Computed values

triclinic C6H18N8O6S2 [P-1], -3.6% biaxial strain in the (001) plane by SevenNet-0+D3(BJ) (machine-learned potential) → cell volume per atom 8.8 Å³ per atom [measured: unstrained C6H18N8O6S2 (P-1): volume = 9.19 Å³/atom (100 K, diffraction)]
monoclinic CH7N7O4 [Pc], -1% biaxial strain in the (001) plane by HSE06+D3(BJ) (remark: doubtful: the cell isn't fully relaxed) → cell volume per atom 9.3 Å³ per atom [measured: unstrained CH7N7O4 (Pc): volume = 9.59 Å³/atom (293 K, diffraction)]
tetragonal Cr2Mn3Al [P4/mmm] by rMS-RPBEl → cell volume per atom 11.2 Å³ per atom
MoNi3Cu4 [P-4m2] by r2SCAN (remark: doubtful) → cell volume per atom 11.6 Å³ per atom
Sc2SiO [R-3m] by r2SCAN → cell volume per atom 14.8 Å³ per atom
rhombohedral KAlSnPbO6 [R3] by r2SCAN → cell volume per atom 12.7 Å³ per atom
hexagonal La12PdAuIn4 [P-62m] by PET-OMat-S (machine-learned potential) → cell volume per atom 32.3 Å³ per atom
ScZr2Au3Al3 [Amm2] by r2SCAN → cell volume per atom 18.5 Å³ per atom